Simulation summary

SrCa2WO6 [R3], at 300 K by DFT-r2SCAN -> 50% thermal conductivity accumulation frequency 53 1/cm, 90% thermal conductivity accumulation frequency 126 1/cm
V5S8 [C2/m] by DFT-r2SCAN (remark: without LO-TO splitting) -> highest Γ-point phonon frequency 433 1/cm
CdCl3Tl [Pnma] by r²SCAN+rVV10 -> dω_max/dP 6.2 cm-1/GPa, −d ln ω_max/d ln V 0.75, minimum mode Grüneisen parameter γ_min (ω ≥ 50 cm-1) 0.5, modulus of volume elasticity 30 GPa
BaMo4O16P2 [I-42m], free carriers (electrons) by HSE06 + SOC (remark: The electrons are so heavy that they may hop rather than move in bands, which the calculation assumes) -> thermopower at 600 K for a doping level of 1e+18 cm⁻³ -817 μV/K, thermopower at 600 K for a doping level of 1e+19 cm⁻³ -618 μV/K, thermopower at 600 K for a doping level of 1e+20 cm⁻³ -419 μV/K, thermopower at 600 K for a doping level of 1e+21 cm⁻³ -216 μV/K
A15 Zr3Au [Pm-3n] by DFT-r2SCAN (remark: without LO-TO splitting) -> highest Γ-point phonon frequency 234 1/cm
P2S7 [P-1], free carriers (electrons) by HSE06 + SOC -> thermopower at 600 K for a doping level of 1e+18 cm⁻³ -662 μV/K, thermopower at 600 K for a doping level of 1e+19 cm⁻³ -464 μV/K, thermopower at 600 K for a doping level of 1e+20 cm⁻³ -268 μV/K, thermopower at 600 K for a doping level of 1e+21 cm⁻³ -104 μV/K
AlCoMnTa [F-43m] by DFT-r2SCAN (remark: signs depend on the cell's orientation) -> d14 coefficient -4.0 pC/N
LuY3O6 [C2], at 300 K by DFT-r2SCAN -> median free path ℓ of the phonons that carry heat 140 nm, thermal-conductivity-weighted median phonon group velocity 3.1 km/s, median lifetime of the phonons responsible for heat conduction 38 ps
Pd4Sb4TiZr2 [I-42m] by r²SCAN + SOC (remark: The undoped crystal's own electrons and holes change the coefficient by 10 μV/K or more up to 10¹⁸ per cm³ at 600 K and up to 10¹⁹ at 900 K, and the second set's often at heavier doping and lower temperature too. Those values hang on the gap, and on giving electrons and holes the same relaxation time. HSE06 gives these bands a gap of 0.79 eV) -> S_a (undoped, 300 K) 580 μV/K, S_a (undoped, 600 K) 240 μV/K, S_a (undoped, 900 K) 113 μV/K, intrinsic Seebeck coefficient along the c axis at 300 K -1279 μV/K, intrinsic Seebeck coefficient along the c axis at 600 K -540 μV/K, intrinsic Seebeck coefficient along the c axis at 900 K -238 μV/K
AgIn5Se8 [P-42m] by r²SCAN+rVV10 -> F_vib(50 K) 23 meV atom⁻¹, F_vib(100 K) 16 meV atom⁻¹, F_vib(200 K) -11 meV atom⁻¹, F_vib(298 K) -49 meV atom⁻¹, F_vib(600 K) -209 meV atom⁻¹, F_vib(1000 K) -481 meV atom⁻¹
B4LiNaO7 [Fdd2] by DFT-r2SCAN (remark: signs depend on the cell's orientation) -> linear electrooptic coefficient r23 (electronic only) 0.06 pm/V, linear electrooptic coefficient r51 (electronic only) 0.15 pm/V, linear electrooptic coefficient r42 (electronic only) 0.06 pm/V, linear electrooptic coefficient r33 (electronic only) -0.24 pm/V, linear electrooptic coefficient r13 (electronic only) 0.14 pm/V
Ga5La3O14Ta [P321] by DFT-r2SCAN (remark: has imaginary modes) -> most imaginary phonon frequency -27 1/cm
Co7In14Zr9 [Fm-3m] by DFT-r2SCAN -> one-dimensional rms displacement of Zr atoms at 0 K 0.037 Å, one-dimensional rms displacement of Co atoms at 0 K 0.042 Å, one-dimensional rms displacement of In atoms at 0 K 0.039 Å
α-NbO2 [I4_1/a] by DFT-r2SCAN -> specific heat capacity at 300 K 0.461 J g⁻¹ K⁻¹
Al17N3O21 [P1] by DFT-r2SCAN (remark: signs depend on the cell's orientation) -> ionic contribution to the Pockels coefficient r31 -0.05 pm/V, ionic contribution to the Pockels coefficient r53 -0.04 pm/V, ionic contribution to the Pockels coefficient r22 -0.01 pm/V, ionic contribution to the Pockels coefficient r62 0.02 pm/V, ionic contribution to the Pockels coefficient r43 0.02 pm/V, ionic contribution to the Pockels coefficient r11 -0.01 pm/V
MgV5O10 [P1] by r²SCAN+U and HSE06 (remark: signs depend on the cell's orientation) -> piezoelectric modulus e21 0.37 C m⁻², piezoelectric modulus e22 0.64 C m⁻², piezoelectric modulus e23 0.33 C m⁻², piezoelectric modulus e24 -0.17 C m⁻², piezoelectric modulus e25 0.02 C m⁻², piezoelectric modulus e26 0.21 C m⁻²
Mo4O15Y2 [P2_1/c], mobile holes (h⁺) by HSE06 + SOC (remark: The holes are so heavy that they may hop rather than move in bands, which the calculation assumes) -> thermopower at 600 K for a doping level of 1e+18 cm⁻³ 798 μV/K, thermopower at 600 K for a doping level of 1e+19 cm⁻³ 600 μV/K, thermopower at 600 K for a doping level of 1e+20 cm⁻³ 402 μV/K, thermopower at 600 K for a doping level of 1e+21 cm⁻³ 204 μV/K
Cr2MgSe4 [Fd-3m] by r²SCAN and HSE06 -> high-frequency relative permittivity 7.82, ionic permittivity 2.56, refractive index n 2.80, refractive index anisotropy (Δn) 0.000, reflectance in the transparent region below the gap 0.224, electronic polarizability α_e 25.5 Å³ per formula unit
CaGeO12S3 [R3c] by DFT-r2SCAN -> rms thermal displacement of O atoms parallel to c at 298 K 0.119 Å, rms displacement of O perpendicular to c at 298 K 0.111 Å
Ca2Nb2O7 [Cmc2_1], free carriers (electrons) by HSE06 + SOC -> thermopower at 300 K for a doping level of 1e+18 cm⁻³ -620 μV/K, thermopower at 300 K for a doping level of 1e+19 cm⁻³ -422 μV/K, thermopower at 300 K for a doping level of 1e+20 cm⁻³ -232 μV/K, thermopower at 300 K for a doping level of 1e+21 cm⁻³ -76 μV/K
buetschliite (C2CaK2O6) by DFT-r2SCAN -> high-frequency relative permittivity 2.47, ionic permittivity 4.06, refractive index n 1.57, refractive index anisotropy (Δn) 0.157, reflectance in the transparent region below the gap 0.049, electronic polarizability α_e 11.8 Å³ per formula unit [measured: refractive index = 1.453 (at 589 nm, along c)]
CuORb [I4/mmm] by DFT-r2SCAN -> ∂P_a/∂T at constant strain at 300 K 1.6 MPa/K, thermal pressure slope ∂P_th/∂T along b at 300 K 1.6 MPa/K, thermal pressure coefficient along the c axis at 300 K 2.0 MPa/K
In6S7 [P2_1/m], calculated at 300 K by DFT-r2SCAN -> median group velocity of heat-carrying phonons along the direction of lowest thermal conductivity 1.3 km/s, median relaxation time τ of the heat carriers in the most thermally resistive direction 13 ps
CaMgPd [Pnma] by DFT-r2SCAN -> ħω_p,a 4.6 eV, plasma energy ħω_p in the b direction 4.9 eV, ħω_p,c 4.2 eV